Calculated properties

At the r2SCAN+rVV10 shifted to the HSE06 gap level, C14H16O3S in P-1 shows a direct optical absorption onset E_onset at 1 μm⁻¹ of 4.40 eV, a calculated absorption onset relative to the band gap of 0.04 eV, a direct optical absorption onset E_onset at 10 μm⁻¹ of 4.45 eV, a direct absorption coefficient at 589 nm of 0.00 per μm and an ideal solar cell efficiency η (thickness L = 0.5 μm, direct absorption) of 0.0 %.
According to r2SCAN, CaCo2ZnGe2 in P-3m1 has a ρλ along the worst axis of 54.3 ×10⁻¹⁶ Ω m² and a transport spin polarisation of 51 %.
According to r2SCAN, NaBeN in Cmce has a hole effective mass along the b axis of 1.4 m₀ and a c-axis hole effective mass of 1.5 m₀.
At the r2SCAN level, HfZrS in P3m1 shows a shortest Hf–S distance of 2.58 Å and a shortest Zr–S distance of 2.60 Å.
According to r2SCAN, LaAu2ZnGe in I-4m2 has a La 5d PDOS at E_F (states/eV/La atom) of 0.79, a La 4f PDOS at E_F (states/eV/La atom) of 0.11, an Au 5d PDOS at E_F (states/eV/Au atom) of 0.083, a Zn 3d PDOS at E_F (states/eV/Zn atom) of 0.008, a Ge 4s PDOS at E_F (states/eV/Ge atom) of 0.037 and a Ge 4p PDOS at E_F (states/eV/Ge atom) of 0.33.
According to r2SCAN, V2RhIr3 in Cmmm has a relative change in magnetic moment per unit volumetric strain, (dM/M)/(dV/V) of 4.52 and a bulk modulus B of 307 GPa.
According to r2SCAN+rVV10, CsCuIBr6 in P1 has a spacing between the uppermost valence band and the next one of like spin of 0.02 eV.
According to r2SCAN, Fe6Al2B in P-62m has a shear modulus of elasticity of 73.8 GPa, an E of 191 GPa, a Poisson's ratio of 0.29, a theoretical density of 6.40 g/cc, a bulk modulus B of 153 GPa and an A_U of 0.30.
According to r2SCAN, MgPd3Ga2 in P4/mmm has an imaginary part of the interband dielectric function at 0.5 eV of 48, an imaginary part of the interband dielectric function at 0.75 eV of 36, an imaginary part of the interband dielectric function at 1 eV of 26, an imaginary part of the interband dielectric function at 1.25 eV of 11, an imaginary part of the interband dielectric function at 1.5 eV of 6.2 and an imaginary part of the interband dielectric function at 2 eV of 4.4.
According to r2SCAN, Sc4AuZnC2 in P-6m2 has a plasma frequency of 3.12 eV, a root-mean-square Fermi velocity of 4.22 ×10⁵ m/s, a figure of merit ρ_0λ of 23.7 ×10⁻¹⁶ Ω m², a smallest principal plasma frequency of 1.59 eV, an ω_p,max of 3.65 eV and an electrical resistivity times electron mean free path (ρ·λ) for transport along the best axis of 18.0 ×10⁻¹⁶ Ω m².
At the r2SCAN level, Ca2TiO4 in Pnma shows a dE_g/dP of 21.8 meV/GPa, a calculated band gap volume deformation potential of -1.93 eV, a calculated dE_g^dir/d ln V of -1.96 eV and a bulk modulus B of 88.5 GPa.
At the r2SCAN level, Cd3(PO4)2 in P21/c shows a mean atomic volume of 13 Å3/atom. When Cd3(PO4)2 (Cmce) is measured, the volume is 12.59 Å³/atom (diffraction).
At the r2SCAN+rVV10 level, RbNaLiAs in R3m shows a principal EFG component V_zz at the Rb site of -5.02 ×10²¹ V/m², a rubidium electric field gradient (EFG) asymmetry parameter of 0.00, a Rb quadrupolar coupling magnitude of 16.2 MHz, a highest pure quadrupole resonance frequency of rubidium of 8.11 MHz, a principal EFG component V_zz at the Na site of 2.29 ×10²¹ V/m² and a sodium electric field gradient (EFG) asymmetry parameter of 0.00.
According to HSE06, LaYAg2Sn2 in P3m1 has a calculated E_g^SOC of 0.00 eV.
According to r2SCAN, Mn2NiIr9 in P4/mmm has a density of states at the Fermi level with spin-orbit coupling of 0.87 per eV per atom and an E_coh (SOC) of 5.85 eV per atom.
At the r2SCAN level, GdAg2In in Fm-3m shows a Gd 5d PDOS at E_F (states/eV/Gd atom) of 0.70, a Gd 4f PDOS at E_F (states/eV/Gd atom) of 0.029, an Ag 4d PDOS at E_F (states/eV/Ag atom) of 0.043, an In 5s PDOS at E_F (states/eV/In atom) of 0.017 and an In 5p PDOS at E_F (states/eV/In atom) of 0.34.
At the GW (G0W0@r2SCAN) level, B1 LiBr shows a calculated E_gap of 7.8 eV. When it is measured, the band gap is 7.6 eV.
At the r2SCAN+rVV10 level, C11H8N2OPbS in P-1 shows a 3p orbital population per S atom (occupied states) of 4.3 and a band center ε_3p − E_VBM of occupied S states of -2.39 eV.
At the r2SCAN+rVV10 level, TlPbBr3 in R3c shows an electron eff. mass (ab plane) of 0.86 m₀ and an effective electron mass in the c direction of 1.6 m₀.
At the HSE06 level, Sr5Ca3Mn4Fe4O24 in Cm shows a maximum absolute local magnetic moment on Fe (atomic-sphere integration) of 3.60 Bohr magnetons and a maximum absolute local magnetic moment on Mn (atomic-sphere integration) of 2.77 Bohr magnetons.
At the r2SCAN level, ScHf2P in Cmcm shows a mean Bader atomic volume of scandium of 12.5 Å3, a mean Bader atomic volume of hafnium of 21.5 Å3 and a mean Bader atomic volume of phosphorus of 22.7 Å3.
At the r2SCAN level, YCr6Si6 in Amm2 shows an Y 4d PDOS at E_F (states/eV/Y atom) of 0.23, a Cr 3d PDOS at E_F (states/eV/Cr atom) of 0.68 and a Si 3p PDOS at E_F (states/eV/Si atom) of 0.13.
According to r2SCAN, NbVFe in Amm2 has a calculated E_gap of 0.0 eV.
At the r2SCAN level, the 121Sb Mössbauer spectrum of Pb2Sb2O7 in Fd-3m shows a Sb Mössbauer isomer shift with respect to InSb of 6.92 mm/s, a Sb quadrupole coupling constant of 1.70 mm/s, a principal EFG component V_zz at the Sb site of -3.89 ×10²¹ V/m² and an antimony electric field gradient (EFG) asymmetry parameter of 0.00.
According to r2SCAN+U, Ba4NdMn3O12 in R-3m has a 2p orbital population per O atom (occupied states) of 5.1 and a DOS-weighted average of E − E_F over occupied O 2p states of -1.96 eV.
At the r2SCAN level, NaCu2PSe4 in I-42m shows an average net Bader charge per Na atom of 0.85 e, an average net Bader charge per Cu atom of 0.43 e, an average net Bader charge per P atom of 0.49 e and an average net Bader charge per Se atom of -0.55 e.
At the r2SCAN+U+rVV10 level, MnGa2Br4Cl4 in C2/m shows a mean Bader atomic volume of manganese of 11.8 Å3, a mean Bader atomic volume of gallium of 11.8 Å3, a mean Bader atomic volume of bromine of 38.5 Å3 and a mean Bader atomic volume of chlorine of 31.0 Å3.
According to r2SCAN, Ti3CoAl3Ge2 in P-62m has a local magnetic moment on Ti of 0.34 Bohr magnetons and a local magnetic moment on Co of 0.73 Bohr magnetons.
At the r2SCAN level, HfCo2Ga3 in P6/mmm shows a Co quadrupolar coupling magnitude of 30.5 MHz, a highest pure quadrupole resonance frequency of cobalt of 6.53 MHz, a principal EFG component V_zz at the Ga site of -9.85 ×10²¹ V/m², a gallium electric field gradient (EFG) asymmetry parameter of 0.62, a Ga quadrupolar coupling magnitude of 40.7 MHz and a highest pure quadrupole resonance frequency of gallium of 21.6 MHz.
According to r2SCAN, Fe2CoB2 in P4/mbm has a D(E_F) of 0.51 per eV per atom.
According to r2SCAN, Ca2Ge in Fm-3m has a mean atomic volume of 31 Å3/atom. In experiments on Ca2Ge (P63mc), the volume is 31.39 Å³/atom (diffraction).
According to r2SCAN+rVV10, C10H12N2NiO6S2 in P-1 has an elastic constant C11 of 38.6 GPa, an elastic constant C12 of 13.8 GPa, an elastic constant C13 of 25.8 GPa, an elastic constant C22 of 43.4 GPa, an elastic constant C23 of 20.5 GPa and an elastic constant C33 of 121 GPa.